Computed values

Within PBEsol, Mg5Rh2Pt4Sn intermetallic in P4/mmm, #123 is found to have a ρ of 10.97 g/cm^3, an E_hull (compound itself excluded from the hull) of 50 meV per atom and a density of states at the Fermi level of 0.20 per eV per atom.
Within r²SCAN, ThCo4B (thorium cobalt boride) in P6/mmm, #191 is found to have an enthalpy of formation of -0.2 eV per atom.
ordered Sn0.5Ge0.5Se(10-17) in R3m, #160 was studied in r²SCAN+rVV10, where its γ_surf equals 0.3 J m-2.
Within the study of a defect (r²SCAN, against HSE06's band edges), Al on Ti's site in CsTlTi2O5 in P21/c is found to have an energy of formation of the defect with the Fermi energy at the gap centre, in the growth limit that favours it of 0.83 eV.
Within r²SCAN, the (10-10) surface of V2ReN3 (vanadium rhenium nitride) in P-6m2, #187 is found to have a γ_surf of 1.7 J m-2.
Within r²SCAN, the (111) surface of Mn2NiAl intermetallic in F-43m, #216 is found to have a γ_surf of 1.9 J m-2.
Within r²SCAN, LaCuOTe in P21/m is found to have a magnetization M of 0.0 Bohr magnetons per atom.
Within the study of a defect in DD-RSH-CAM (with r²SCAN's lattice and size correction), the sulfur vacancy (V_S) in Zn2AuInS4 (zinc gold indium sulfide) in R-3m, #166 is found to have an EA − E_VBM of the defect (DD-RSH-CAM) of 3.21 eV.
Nb4W9Se26 (niobium tungsten selenide) in P-62c, #190 was studied in r²SCAN+rVV10, where its enthalpy of formation equals -0.7 eV per atom.
Within r²SCAN, Hf4MoC5 (hafnium molybdenum carbide) in I4/m, #87 is found to have a magnetization M of 0.0 Bohr magnetons per atom.
Within r²SCAN+rVV10, Pd(SeO3)2 in P-3 is found to have an enthalpy of formation of -0.6 eV per atom.
Within G0W0 from r²SCAN (with r²SCAN's spin-orbit coupling added), YTeF in P-6m2, #187 is found to have a minimum vertical band gap from one-shot GW with spin-orbit coupling of 1.66 eV and a computed Eg,dir − Eg (G0W0+SOC) of 0.00 eV.
Ge4V2O13 in C2, #5 (element: O) was studied in r²SCAN+U, where its O vacancy formation energy E_vac at the surface equals 3.26 eV.
Within r²SCAN+rVV10, RbSnGeSiP3 in Pnma is found to have an average volume per atom of 26 Å^3/atom.
TlYSe2 (thallium yttrium selenide) in P63/mmc, #194 was studied in HSE06+D3, where its computed band-gap energy equals 1.6 eV.
Within the study of doping limits (r²SCAN+rVV10, against HSE06's band edges), In2AsTe in P-3m1, #164 is found to have a VBM-referenced Fermi energy at the hole-doping limit of 0.27 eV and an E_CBM − E_pin for n-type doping of -0.07 eV.
Within r²SCAN, ThSc8Ge2S8 in Cmcm, #63 is found to have an average volume per atom of 19 Å^3/atom.
Sr2LaV2O7 (strontium lanthanum vanadium oxide) in C2/m, #12 was studied in r²SCAN, where its largest site-resolved magnetic moment equals 1.11 Bohr magnetons, its magnetization equals 0.00 T and its lowest energy among non-FM spin configurations, referenced to FM equals -52 meV per magnetic atom.
Within r²SCAN, Au2HfAl intermetallic in Fm-3m, #225 is found to have an elastic shear modulus of 25 GPa and a Young's modulus E of 70 GPa.
Within r²SCAN, Hf5SiN3 in P63mc, #186 is found to have a ρ of 12.47 g/cm^3, an atomisation energy per atom of 7.06 eV per atom and a density of states at the Fermi level of 0.223 per eV per atom.
TaVO5 (tantalum vanadium oxide) in Pnma, #62 was studied in r²SCAN+U, where its B0 equals 124 GPa.
LiRh2Si2 (lithium rhodium silicide) in P4/mbm, #127 was studied in r²SCAN, where its elastic shear modulus equals 77 GPa and its Young's modulus E equals 201 GPa.
Within r²SCAN, pyrochlore gadolinium stannate is found to have a largest site-resolved magnetic moment of 6.85 Bohr magnetons, a magnetization of 0.00 T and a lowest energy among non-FM spin configurations, referenced to FM of -3 meV per magnetic atom. Measurements on it find an ordered moment of 6 μB (pyrochlore, for Gd, 0.1 K, powder neutron diffraction).
The (10-14) surface of SnTe in P63/mmc was studied in r²SCAN+rVV10, where its valence band maximum below the vacuum level equals 4.4 eV.